According to r2SCAN, InSbSSe2 in P3m1 has a theoretical minimum vertical band gap of 0.692 eV.
At the HSE06 level, Mg2AuInS4 in I-42m shows a theoretical minimum vertical band gap of 2.200 eV and a hole effective mass (harmonic mean over directions) of 0.565 m_0.
At the r2SCAN level, ScInGaAlSe6 in R3 shows a theoretical minimum vertical band gap of 1.563 eV.
At the r2SCAN level, BaTi2PbO6 in P4/mmm shows a theoretical minimum vertical band gap of 2.313 eV.
At the HSE06 level, Sc2Ti2O7 in Fd-3m (16 GPa) shows a theoretical minimum vertical band gap of 3.987 eV.
According to BEEF-vdW, Cd5Hg3S8 in P3m1 (ordered, space group P3m1, 12% unlike pairs) has a theoretical minimum vertical band gap of 0.251 eV.
According to r2SCANh, Zr4Au4AlGa3 in P-43m (+3% uniaxial strain along [001], other dimensions held) has a theoretical minimum vertical band gap of 1.097 eV and a median optical excitation energy of 3.067 eV.
According to rVV10, SnBi4S7 in Cm (same cell size and shape as GeBi4S7) has a theoretical minimum vertical band gap of 0.320 eV.
At the PBEsol level, karrooite (MgTi2O5) in Cmcm ([010], [100] shear strain component = +5.4%) shows a theoretical minimum vertical band gap of 2.862 eV. When unstrained MgTi2O5 (Cmcm) is measured, the band gap is 3.6 eV (298 K).
According to HSE06@PBE, In6WO12 in R-3 (+2.4% strain applied along the [0001] axis) has a theoretical minimum vertical band gap of 3.569 eV.
At the HSE06+D3(BJ) level, C2N4O4Se3 in C2/c shows a theoretical minimum vertical band gap of 1.883 eV and a hole effective mass (harmonic mean over directions) of 3.488 m_0.
At the WC level, Mg2Zn2STe3 in R3m shows a theoretical minimum vertical band gap of 0.566 eV.
According to LDA, CdGeO3 in R-3c (10 GPa) has a theoretical minimum vertical band gap of 1.576 eV.
At the DD-PBE0 level, GaAlPAs in P3m1 (+3% biaxial strain parallel to (0001)) shows a theoretical minimum vertical band gap of 1.235 eV.
According to PBEsol+D3(BJ), C22H18O2 in P-1 has a theoretical minimum vertical band gap of 2.034 eV.
At the HSE06 level, Ba2AgSbO6 in I4/m (-2.4% strain applied along the [001] axis) (remark: doubtful: the k-points may have missed a band edge, or a crossing of bands) shows a theoretical minimum vertical band gap of 2.143 eV.
At the HSE06 level, RbZnInCl6 in P312 (same cell size and shape as CsZnInCl6) shows a theoretical minimum vertical band gap of 5.159 eV.
At the PBEsol level, Zr4N2O5 in I4cm (under biaxial strain of +2% in the (110) plane, other dimensions fixed) shows a theoretical minimum vertical band gap of 2.454 eV.
According to GW (G₀W₀@r2SCAN), Li2TiF6 in P42/mnm (+2.4% biaxial strain in the (100) plane, other dimensions held) has a theoretical minimum vertical band gap of 8.794 eV.
According to GW (G₀W₀@r2SCAN), C2H6Br2SSe in P21/c (1 GPa) has a theoretical minimum vertical band gap of 4.120 eV.
According to HLE17, Pb3Sb2O8 in C2/m (+1.5% biaxial strain parallel to (001)) has a theoretical minimum vertical band gap of 2.549 eV.
According to M08-SO, C3H9ClSi in P21/m ([001], [010] shear strain component = +5.4%) has a theoretical minimum vertical band gap of 9.103 eV.
At the GW (G₀W₀@HSE06) level, Hf2Ni2AlAs in I-42d (+1% strain applied along the [001] axis) shows a theoretical minimum vertical band gap of 1.112 eV.
At the r2SCAN level, higher manganese silicide Mn4Si7 (uniaxial strain ∥ [001]: +1.6%, transverse dimensions constant) shows a theoretical minimum vertical band gap of 1.030 eV. Experiment gives Mn4Si7 (P-4c2) a smallest direct gap of 0.9 eV (film, optical absorption).